{"compound": "HfTe", "space_group": "I41md", "method": "SOGGA11", "lowest q = 0 optical phonon frequency ν_opt (minus sign if imaginary) [cm^-1]": 88.20}
{"compound": "HgAg2GeS2Te2", "space_group": "C2", "method": "PBEsol", "G_VRH [GPa]": 14.72, "aggregate Young's modulus Y (VRH) [GPa]": 39.90, "Poisson's ratio (Hill)": 0.355, "longitudinal wave velocity of the polycrystalline aggregate [km s⁻¹]": 3.201, "aggregate shear-wave velocity VS [km s⁻¹]": 1.518, "elastic Debye temperature θD [K]": 171.1}
{"compound": "stannite-type CZGeSe", "method": "SG4", "lowest q = 0 optical phonon frequency ν_opt (minus sign if imaginary) [cm^-1]": 56.15}
{"compound": "W3Nb", "space_group": "P4/mmm", "method": "r2SCAN", "bulk modulus [GPa]": 282}
{"compound": "Zn3CaBa2O3S3", "space_group": "R3", "system": "-1.5% biaxial strain in the (0001) plane", "method": "DD-r2SCANH", "theoretical energy gap [eV]": 4.6}
{"compound": "Sn2HfTe6", "space_group": "C2/m", "method": "r2SCAN+rVV10", "bulk modulus [GPa]": 26}
{"compound": "Ti2W3C2N3", "space_group": "P-6m2", "method": "LDA", "E_f [eV/atom]": -0.8}
{"compound": "wurtzite BAs", "space_group": "P63mc", "method": "DD-RSH-CAM", "theoretical energy gap [eV]": 1.8, "measured": "BAs (zincblende, F-43m): band gap = 1.83 eV (single crystal, UV-Vis transmission)"}
{"compound": "Ge3Si2", "space_group": "R-3m", "method": "LDA", "theoretical energy gap [eV]": 0.4, "measured": "Si0.4Ge0.6 (alloy, amorphous): optical gap = 1.41 eV (film, hydrogenated alloy)"}
{"compound": "LiMoCl6", "space_group": "R-3", "method": "vdW-DF", "magnetization M [μ_B/atom]": 0.1}
{"compound": "PdTiGe", "space_group": "P-62m", "method": "LDA", "atomic volume [Å^3/atom]": 15, "measured": "volume = 15.52 Å³/atom (293 K, diffraction)"}
{"compound": "cristobalite-type PNO", "space_group": "I212121", "system": "+1.6% uniaxial strain along [100]", "method": "r2SCAN", "low-frequency dielectric constant": 6}
{"compound": "Ge2Sn3", "space_group": "Imma", "method": "LDA", "remark": "doubtful: it includes the strain energy of another functional's geometry", "E_f [eV/atom]": 0.0}
{"compound": "GaRu3Sc2", "space_group": "Cmmm", "method": "HSE06", "elastic Debye temperature θD [K]": 401.4}
{"compound": "MgCaLi2Br6", "space_group": "R3", "method": "PBEsol", "directional harmonic mean hole mass ⟨1/mh*⟩⁻¹ [m0]": 0.920, "G_VRH [GPa]": 13.12, "aggregate Young's modulus Y (VRH) [GPa]": 33.98, "elastic stiffness constant C11 [GPa]": 43.48, "elastic stiffness constant C12 [GPa]": 18.70, "elastic stiffness constant C13 [GPa]": 19.31}
{"compound": "NiAsTe", "space_group": "Pmn21", "method": "SevenNet-l3i5 (machine-learned potential)", "lowest q = 0 optical phonon frequency ν_opt (minus sign if imaginary) [cm^-1]": 77.87}
{"compound": "Ni4Ru3Co", "space_group": "P4/mmm", "system": "on the lattice of CoPt3Ni4", "method": "r2SCAN", "near-Fermi-level density of states (DOS, window half-width ≈ 0.2 eV) [states/eV per atom]": 1.364, "degree of spin polarisation around EF [%]": -24.84, "largest local spin magnetic moment μ_spin [μ_B]": 2.117}
{"compound": "Ga3Y6Zn2Si", "space_group": "I4mm", "method": "SevenNet-l3i5 (machine-learned potential)", "G_VRH [GPa]": 17.72, "aggregate Young's modulus Y (VRH) [GPa]": 48.73, "elastic stiffness constant C11 [GPa]": 95.24, "elastic stiffness constant C12 [GPa]": 39.96, "elastic stiffness constant C13 [GPa]": 58.85, "elastic stiffness constant C33 [GPa]": 79.12}
{"compound": "rutile germanium oxide", "method": "PET-OMat-S (machine-learned potential)", "atomic volume [Å^3/atom]": 10, "measured": "volume = 9.26 Å³/atom (diffraction)"}
{"compound": "SnNi", "space_group": "P63/mmc", "system": "-0.75% uniaxial strain along [0001]", "method": "HSEsol", "theoretical energy gap [eV]": 0.0}
{"compound": "HgPbSrO2ICl", "space_group": "Cm", "method": "MACE-MPA-0 (machine-learned potential)", "bulk modulus [GPa]": 22}
{"compound": "ZrAg2Cl6", "space_group": "R-3", "system": "-1% biaxial strain in the (0001) plane", "method": "LDA", "atomic volume [Å^3/atom]": 22}
{"compound": "AlIn2BP4", "space_group": "Amm2", "method": "r2SCAN", "lattice constant a [Å]": 3.835, "b-axis lattice constant [Å]": 7.668, "lattice parameter c [Å]": 11.15, "density ρ [g/cm³]": 3.962, "mean NN distance [Å]": 2.236}
{"compound": "IrNaCs2Cl6", "space_group": "Fm-3m", "method": "r2SCAN", "average electronic part of the relative permittivity": 3.074, "long-wavelength index of refraction (isotropic average)": 1.753, "signed birefringence (nε − nω)": 0.000}